Simulation summary

We ran r2SCAN+rVV10 on BaZnOTe (space group P3m1, No. 156) and found that its mean atoms-in-molecules (AIM) basin volume for Ba is 27.2 Å3, its mean atoms-in-molecules (AIM) basin volume for Zn is 14.8 Å3, its mean atoms-in-molecules (AIM) basin volume for O is 17.0 Å3 and its mean atoms-in-molecules (AIM) basin volume for Te is 41.8 Å3.
When RaUS3 (space group Pnma, No. 62) is calculated with r2SCAN+rVV10, the spontaneous magnetization is 0.16 T.
When La12Co6Ag (space group Im-3, No. 204) is calculated with r2SCAN, the n(La 5d) per atom summed over filled states is 2.3, the lanthanum 5d band centre (filled states only, Fermi level at zero) is -1.48 eV, the n(La 4f) per atom summed over filled states is 0.2, the lanthanum 4f band centre (filled states only, Fermi level at zero) is -1.20 eV, the n(Co 3d) per atom summed over filled states is 7.9 and the cobalt 3d band centre (filled states only, Fermi level at zero) is -1.72 eV.
We ran r2SCAN on CuAu II and found that its g(EF) is 0.26 per eV per atom.
When Ra2NiWO6 (space group Fm-3m) is calculated with HSE06, the calculated bandgap energy is 4.5 eV.
We ran r2SCAN on Sc3Se (space group Cmcm, No. 63) and found that its g(EF) is 0.68 per eV per atom.
We ran r2SCAN on NbMnB (space group P-62m, No. 189) and found that its mean atoms-in-molecules (AIM) basin volume for Nb is 11.9 Å3, its mean atoms-in-molecules (AIM) basin volume for Mn is 10.8 Å3 and its mean atoms-in-molecules (AIM) basin volume for B is 10.3 Å3.
When La2Zn2Sn3 (space group Cmcm, No. 63) is calculated with r2SCAN, the density of states at the Fermi level with spin-orbit coupling is 0.22 per eV per atom.
We ran r2SCAN on Y4SiS3 (space group Pm-3m, No. 221) (remark: metallic, and in good metals electrons carry most of the heat) and found that its B/G is 1.51, its longitudinal wave speed cL is 6.12 km/s, its shear sound velocity is 3.63 km/s, its average sound velocity is 4.02 km/s, its T_Debye is 426 K and its minimum lattice contribution to the thermal conductivity is 0.94 W/(m·K).
When Rb3CrH6 (space group Fm-3m, No. 225) is calculated with r2SCAN, the m*_DOS (electrons) is 1.7 mₑ, the effective density of states in the conduction band at 300 K is 5.6e+19 cm⁻³, the energy separation to the next conduction band of the same spin is 0.31 eV and the energy offset ΔE to the next same-spin valence band is 0.00 eV.
We ran r2SCAN on La12Co6Ga (space group Im-3) and found that its n(Ga 4s) per atom summed over filled states is 1.4, its gallium 4s band centre (filled states only, Fermi level at zero) is -5.68 eV, its n(Ga 4p) per atom summed over filled states is 2.2 and its gallium 4p band centre (filled states only, Fermi level at zero) is -1.09 eV.
We ran r2SCAN on Ag4BiSb (space group F-43m, No. 216) and found that its interband imaginary permittivity ε″ at 3 eV is 15 and its interband imaginary permittivity ε″ at 5 eV is 4.6.
We ran r2SCAN on Zr4MnRu3 (space group P4/mmm, No. 123) and found that its Zr 4d projected DOS at the Fermi level (states/eV per Zr atom) is 0.41, its Mn 3d projected DOS at the Fermi level (states/eV per Mn atom) is 0.81 and its Ru 4d projected DOS at the Fermi level (states/eV per Ru atom) is 0.28.
We ran r2SCAN+rVV10 on Y8Si3Te4Se (space group R-3m, No. 166) and found that its interband imaginary permittivity ε″ at 0.5 eV is 3.4, its interband imaginary permittivity ε″ at 0.75 eV is 0.98, its interband imaginary permittivity ε″ at 1 eV is 2.1, its interband imaginary permittivity ε″ at 1.25 eV is 6.4, its interband imaginary permittivity ε″ at 1.5 eV is 9.2 and its interband imaginary permittivity ε″ at 2 eV is 10.
When YCoBN (space group P4/nmm, No. 129) is calculated with r2SCAN, the average Bader charge of Y is 1.94 e, the average Bader charge of Co is -0.20 e, the average Bader charge of B is 0.33 e and the average Bader charge of N is -2.08 e.
When TiMnAl (space group Amm2) is calculated with r2SCAN, the g(EF) is 0.69 per eV per atom.
When Y2GaGe (space group Amm2, No. 38) is calculated with r2SCAN, the n(Ge 4s) per atom summed over filled states is 1.3, the germanium 4s band centre (filled states only, Fermi level at zero) is -8.66 eV, the n(Ge 4p) per atom summed over filled states is 3.0 and the germanium 4p band centre (filled states only, Fermi level at zero) is -2.53 eV.
We ran r2SCAN on Ca3Ni7In2 (space group R-3m, No. 166) and found that its average Bader charge of Ca is 1.30 e, its average Bader charge of Ni is -0.56 e and its average Bader charge of In is 0.02 e.
When SrNiS2 (space group P4/nmm, No. 129) is calculated with r2SCAN, the atomic volume is 20 A^3/atom.
We ran r2SCAN on HfVRh6 (space group P4/mmm, No. 123) and found that its density of states at the Fermi level with spin-orbit coupling is 0.60 per eV per atom and its cohesive energy Ec including the spin-orbit interaction is 5.86 eV/atom.
We ran r2SCAN on Ta2VPt3 (space group Pmma, No. 51) and found that its g(EF) is 0.50 per eV per atom.
When SrMnO3 (Pm-3m) is measured, the ordered moment is 2.6 μB (for Mn, 77 K, neutron diffraction). When SrMnO3 (space group Pm-3m) is calculated with r2SCAN+U, the largest spin magnetic moment in an atom-centered sphere is 2.51 Bohr magnetons.
We ran r2SCAN+rVV10 on C22H16N2O14 (space group P-1, No. 2) and found that its heat of formation is -0.5 eV/atom.
When BaPdAs (space group P6_3/mmc, No. 194) is calculated with r2SCAN+rVV10, the interband imaginary permittivity ε″ at 0.5 eV is 1.1, the interband imaginary permittivity ε″ at 0.75 eV is 12, the interband imaginary permittivity ε″ at 1 eV is 20, the interband imaginary permittivity ε″ at 1.25 eV is 8.1, the interband imaginary permittivity ε″ at 1.5 eV is 4.6 and the interband imaginary permittivity ε″ at 2 eV is 9.2.
When Li2Pb9(P4O13)2(P2O7)2 (space group P-1, No. 2) is calculated with r2SCAN shifted to the HSE06 gap, the n(589 nm) at 43° from c is 1.84, the refractive index at 589 nm in a direction 24° from the a axis is 1.85 and the principal refractive index at 589 nm (48° from b) is 1.86.
We ran r2SCAN shifted to the HSE06 gap on PbCu(HF2)F4 (space group P-1) and found that its static index of refraction (electronic only) is 1.84, its ε∞ is 3.39, its refractive index at 589 nm is 2.05, its birefringence Δn at long wavelengths is 0.482, its birefringence Δn at 589 nm is 0.854 and its direct absorption edge (α = 1 μm⁻¹) is 2.39 eV.
We ran r2SCAN+rVV10 on RbKMnSe2S (space group C2/m, No. 12) and found that its atomic volume is 30 A^3/atom.
When SrSc2Se4 (space group P2/m, No. 10) is calculated with r2SCAN+rVV10, the E(VB) − E(VB−1) is 0.10 eV.
We ran r2SCAN on Ca2ThPuN4 (space group P2/m) and found that its heat of formation is -1.5 eV/atom.
We ran r2SCAN on SrCu2 (space group C2/m, No. 12) and found that its Sr 4d projected DOS at the Fermi level (states/eV per Sr atom) is 0.63 and its Cu 3d projected DOS at the Fermi level (states/eV per Cu atom) is 0.079.
When double perovskite Sr2ZnUO6 is calculated with r2SCAN, the calculated bandgap energy is 2.0 eV.
We ran r2SCAN on TiNb3Mo (space group Cm, No. 8) and found that its 46 component of the elastic stiffness tensor in Voigt notation is -21.9 GPa.